DFT results

formula & space group & system & method & remark & result & expt. \\
\hline
hexagonal diamond silicon & - & - & GGA-PBE & - & volume per atom 20.4 A^3/atom & Si (Fd-3m): volume 20.02 Å³/atom (300 K, diffraction) \\
Sc2Te3 & R-3m & - & DFT-LDA & - & formation energy from the elements -1.23 eV per atom & - \\
PtSSe & C2 & - & PET-OMat-S (machine-learned potential) & doubtful: it includes the strain energy of another functional's geometry & relative energy E_rel (reference: P3m1 ordering) -8.739 meV atom⁻¹ & - \\
ZrSiC2 & P3m1 & ε_[1-100] = +2%, uniaxial & GGA-PBE & doubtful & static k value 22.4 & - \\
zinc-blende cadmium telluride & - & ε_[001] = -0.8%, uniaxial & GGA-PBE & without LO-TO splitting & highest phonon wavenumber at q = 0 (without LO–TO splitting) 132 cm-1 & unstrained CdTe (F-43m): highest zone-centre phonon 141 cm⁻¹ (Raman scattering) \\
Mn4SeTe3 & P4mm & -1% biaxial strain in the (001) plane & DFT-LDA & - & net magnetization 0.00 Bohr magnetons per atom & - \\
MoTi2N3 & Immm & P = 4 GPa & GGA-PBE & - & mean density of states in a window of roughly ±0.2 eV centred on EF 0.467 states/eV per atom & - \\
ordered SnS0.5Se0.5 & R-3m & - & GGA-PBEsol & - & volume per atom 25.0 A^3/atom & - \\
ordered GaP0.5Sb0.5 & P3m1 & P = 3 GPa & PET-MAD-S 1.6 (machine-learned potential) & - & lowest ω_opt(Γ) (< 0 if imaginary) 56.35 cm-1 & - \\
Nb2CN & P4/mmm & - & vdW-DF & - & mean density of states in a window of roughly ±0.4 eV centred on EF 0.438 states/eV per atom & - \\
SnPb4S5 & I4/mmm & - & GGA-PBEsol & - & formation energy from the elements -0.54 eV per atom & - \\
ordered CoSi0.25Ge0.75 & R3 & +1% equibiaxial strain in (0001) & GGA-PBE & - & energy difference ΔE with respect to the unstrained lattice 2.443 meV atom⁻¹; ⟨σ∥⟩ (tension positive) 3.195 GPa & - \\
Ga3AsSb2 & P3m1 & - & HSE & - & calculated electronic band gap 0.00 eV & - \\
Ag4NaCl5 & C2/m & - & GGA-PBE & - & theoretical density 4.722 g/cc; mean nearest-neighbor separation 2.797 angstrom; lattice constant a 13.13 angstrom; b-axis lattice constant 4.002 angstrom; cell length c 9.700 angstrom; conventional-cell β 119.3 degrees & - \\
Sn2Hf & P6222 & -1.2% equibiaxial strain in (0001) & r²SCAN & - & ε⊥ (normal to the (0001) plane) 0.358 % & - \\
ordered SrZr0.5Ti0.5O3 & Pmm2 & - & GGA-PBE & - & theoretical density 5.004 g/cc; mean nearest-neighbor separation 2.087 angstrom; lattice constant a 4.053 angstrom; b-axis lattice constant 8.021 angstrom; cell length c 4.189 angstrom; ⟨d⟩ from the Sr site to its 4 NNs 2.668 angstrom & - \\
Ti2ZrBa3O9 & Cmm2 & - & GLLB-SC & - & electron band mass 0.85 mₑ & - \\
Ga2PAs & P3m1 & - & r2SCAN+D3(BJ) & - & volume per atom 21.4 A^3/atom & - \\
ZrPtSn & F-43m & - & GGA-PBEsol & - & Hill-averaged shear modulus GH 69.02 GPa; VRH Young's modulus 179.3 GPa; elastic stiffness c11 228.0 GPa; elastic stiffness c12 108.9 GPa; elastic stiffness c44 76.18 GPa & - \\
gallium phosphide & P63mc & cell parameters taken from InP & r2SCAN0 & - & calculated Eg (direct) 1.427 eV & unstrained GaP (F-43m): smallest direct gap 2.76 eV (E0 transition) \\
Mo5TaN6 & P-6m2 & - & PET-OMat-S (machine-learned potential) & - & volume per atom 10.3 A^3/atom & - \\
cubic double perovskite TaBiBa2O6 & - & ε_[001] = -0.75%, uniaxial & PET-MAD-S 1.6+D3(BJ) (machine-learned potential) & - & energy difference ΔE with respect to the unstrained lattice 0.745 meV atom⁻¹; σ_uniaxial (tensile > 0) -2.032 GPa & - \\
ordered LaPd2Ga1.5Al1.5 & P6/mmm & +1% equibiaxial strain in (10-10) & GGA-PBE & - & mean density of states in a window of roughly ±0.4 eV centred on EF 0.440 states/eV per atom; energy difference ΔE with respect to the unstrained lattice 2.154 meV atom⁻¹; ⟨σ∥⟩ (tension positive) 1.776 GPa & - \\
NiClI & - & two-dimensional structure & HSE03 & - & max. atomic spin moment ms 1.529 μB & - \\
NbZr3N4 & Cmmm & - & GGA-PBEsol & - & formation energy from the elements -1.74 eV per atom & - \\
Sc3InO6 & R3 & - & optB88-vdW & doubtful & hole conductivity effective mass (directional harmonic mean) 2.683 mₑ & - \\
TiZrHfN3 & P3m1 & ε_[0001] = +2%, uniaxial & PET-MAD-S 1.6 (machine-learned potential) & - & energy difference ΔE with respect to the unstrained lattice 3.799 meV atom⁻¹; σ_uniaxial (tensile > 0) 5.475 GPa & - \\
Sn2LaNaO6 & Amm2 & - & GGA-PBEsol & - & calculated Eg (direct) 2.180 eV & - \\
hexagonal indium nitride & - & - & WC & - & bulk elastic modulus 122 GPa & bulk modulus 125.5 GPa (powder, x-ray diffraction in a diamond-anvil cell) \\
B4 magnesium oxide & - & - & GGA-PBEsol & - & bulk elastic modulus 114 GPa & MgO (periclase, Fm-3m): bulk modulus 160 GPa (single crystal, 298 K, adiabatic) \\
Au4LaCsO8 & I-4 & - & GGA-PBEsol & - & electron band mass 1.44 mₑ & - \\
WSiC2 & P-4m2 & - & GGA-PBEsol & without LO-TO splitting & highest phonon wavenumber at q = 0 (without LO–TO splitting) 720 cm-1 & - \\